We ran r²SCAN on Mg13Al14 (#229) and found that its theoretical E_gap is 0.00 eV.

We ran HSE on YSiBr (P-3m1) and found that its theoretical E_gap is 0.00 eV.

We ran HSE on Cs3CrSe4 (#39) and found that its theoretical E_gap is 0.69 eV.

When Ca2MgBiSb (Cmc21) is calculated with HSE, the theoretical E_gap is 0.71 eV.

We ran HSE on TlAgSn2Cl6 (#1) and found that its theoretical E_gap is 3.44 eV.

We ran GW (G0W0 from r2SCAN) on langasite-type La3Zn3Ge2SbO14 and found that its theoretical E_gap is 5.44 eV.

When InGaN2 (I-42d) is calculated with HSE, the theoretical E_gap is 1.50 eV. As measured, In0.5Ga0.5N (alloy, wurtzite, P63mc) has a band gap of 1.75 eV (film, 295 K, optical absorption).

When Ra3V2S8 (#166) is calculated with HSE, the theoretical E_gap is 2.25 eV.

We ran HSE on CaHgCdF6 (#102) and found that its theoretical E_gap is 4.47 eV.

We ran HSE on Pb2Cd3(SeO3)4I2 (#13) and found that its theoretical E_gap is 3.97 eV.

When Sc4Te3Se (Cmmm) is calculated with HSE, the theoretical E_gap is 0.00 eV.

When Ti4Ta2In3C3 (#15) is calculated with r²SCAN, the theoretical E_gap is 0.00 eV.

When BaAl(BO3)F2 (P63/m) is calculated with GW (G0W0 from r2SCAN), the theoretical E_gap is 9.94 eV. Measurements on BaAl(BO3)F2 (P-62c) find an optical gap of 7.52 eV (UV absorption edge).

We ran HSE on Rh3SBr7 (P3m1) and found that its theoretical E_gap is 2.14 eV.

When MgHf4Se8 (C2/m) is calculated with HSE, the theoretical E_gap is 0.00 eV.

We ran HSE on KNaMgO2 (C2/c) and found that its theoretical E_gap is 4.22 eV.

When Ba2ScV3O11 (#14) is calculated with r²SCAN, the theoretical E_gap is 3.58 eV.

When CaAg (#221) is calculated with r²SCAN, the theoretical E_gap is 0.00 eV.

We ran r2SCAN+rVV10 on NaAgPuSe3 (#63) and found that its theoretical E_gap is 0.19 eV.

We ran HSE on MnRhTe (#216) and found that its theoretical E_gap is 0.00 eV.

We ran HSE on YSc3S6 (#11) and found that its theoretical E_gap is 1.56 eV.

We ran r2SCAN+rVV10 on C7H8BrNO2S (#14) and found that its theoretical E_gap is 3.99 eV.

When FePd6Sn (P4/mmm) is calculated with r²SCAN, the theoretical E_gap is 0.00 eV.

We ran HSE on PtO2 (platinic oxide) (#64) and found that its theoretical E_gap is 3.10 eV. Experiment gives PtO2 (P-3m1) a band gap of 1.8 eV (nanostructure, quoted from Jin et al.).

We ran HSE on PbSb2O6-type calcium metaantimonate and found that its theoretical E_gap is 4.78 eV. As measured, it has a band gap of 3.6 eV (layered structure).

We ran HSE on Cu2GaAlTe4 (#121) and found that its theoretical E_gap is 1.07 eV. Experiment gives Cu2GaAlTe4 (alloy, I-42d) a band gap of 1.65 eV (film, optical absorption).

When C8HCsN4O2 (P-1) is calculated with HSE, the theoretical E_gap is 2.42 eV.

When Cu2ZnNiTe4 (I-42m) is calculated with HSE, the theoretical E_gap is 0.00 eV.

We ran HSE on Ca2EuCu2O4Cl2 (#139) and found that its theoretical E_gap is 0.00 eV.

We ran HSE on Cs4PtAs2 (#166) and found that its theoretical E_gap is 0.94 eV.

When La6RuRh (#148) is calculated with r²SCAN, the theoretical E_gap is 0.00 eV.

When Na2Y2HfS6 (#12) is calculated with r²SCAN, the theoretical E_gap is 2.40 eV.